First-principles data

We ran PBE on Al₃PAsSb (space group No. 156) (remark: doubtful) and found that its static dielectric constant is 12.1.

We ran r2SCAN on TiNbSi₄ (titanium niobium silicide) (space group No. 51) (ε_biax = -4.5% in the (001) plane) and found that its lattice constant a is 3.413 Å, its lattice constant b is 3.373 Å, its lattice constant c is 14.38 Å, its density is 5.079 g/cm³, its mean distance to the nearest neighbour is 2.420 Å and its shortest distance from Si to its first shell of neighbours is 2.327 Å.

We ran MACE-MPA-0 (machine-learned potential) on Pb₃Zr₂TiO₉ (lead zirconium titanium oxide) (space group No. 38) and found that its lowest optical phonon at the zone centre (negative if imaginary) is -84.93 cm⁻¹.

We ran PBE on intermetallic Er₂PrMn₁₂ (space group No. 71) (remark: 4f levels left out) and found that its computed gap between filled and empty bands at the mesh's k-points, which can be wider than the band gap (0 if under 0.1 eV) is 0.00 eV.

We ran PBE+U on Li4BiFe3O8 (space group R-3m) and found that its formation energy is -1.81 eV per atom.

We ran r2SCAN on Nb2CSn MAX phase (space group P63/mmc) and found that its formation energy is -0.52 eV per atom.

When intermetallic Fe₂CoAl (space group No. 123) is calculated with PET-OMat-S (machine-learned potential), the shear modulus (Hill average) is 38.97 GPa, the Young's modulus (Hill average) is 107.9 GPa, the elastic constant C11 is 165.9 GPa, the elastic constant C12 is 165.2 GPa, the elastic constant C13 is 121.9 GPa and the elastic constant C33 is 245.2 GPa.

We ran GW (G0W0@PBEsol) on Ba₂ScTaO₆ (barium scandium tantalum oxide) (space group No. 123) and found that its computed band gap is 2.56 eV. Measurements on Ba2ScTaO6 (Fm-3m) find a band gap of 4.66 eV (powder, diffuse reflectance).

We ran LDA (VWN) on a 2D slab of Zr₂S₃Se and found that its computed smallest direct gap is 0.994 eV.

When GeCuPF (space group No. 123) is calculated with PBEsol, the elastic Debye temperature is 411.5 K.

When WZrTi₂Si₈ (tungsten zirconium titanium silicide) (space group No. 38) is calculated with r2SCAN, the density is 5.596 g/cm³, the mean distance to the nearest neighbour is 2.509 Å, the lattice constant a is 7.121 Å, the lattice constant b is 3.551 Å, the lattice constant c is 13.98 Å and the mean distance from the W site to its 10 nearest neighbours is 2.729 Å.

When ilmenite-type ZnSiO₃ is calculated with PBEsol, the computed band gap is 3.51 eV.

When Ta₃NbO₁₀ (tantalum niobium oxide) (space group No. 6) (ε_biax = +4.5% in the (100) plane) is calculated with PBEsol, the lattice constant a is 3.725 Å, the lattice constant b is 4.035 Å, the lattice constant c is 13.60 Å, the density is 6.462 g/cm³, the mean distance to the nearest neighbour is 1.962 Å and the shortest distance from Nb to its first shell of neighbours is 1.915 Å.

We ran HSE06@PBE on HgZnS₂ (mercury zinc sulfide) (space group No. 8) (+3% [010] uniaxial strain) and found that its computed smallest direct gap is 1.520 eV.

When BaFe₂TiO₆ (barium iron titanium oxide) (space group No. 146) (+1% [0001] uniaxial strain) is calculated with r2SCAN, the volume is 11.8 Å³ per atom.

We ran r2SCAN on NaCl-type BaS and found that its computed smallest direct gap is 2.627 eV. When it is measured, the smallest direct gap is 3.94 eV (NaCl structure, 2 K, at X).